First-principles data

crystal	space group	lab value	theory	result
chalcopyrite CdGeAs2	-	band gap 0.53 eV	r²SCAN+rVV10	calculated min. direct gap 0.16 eV
YScMnNiIr	Pbcm	-	r2SCAN	min(E_non-FM) − E_FM -39.5 meV per magnetic atom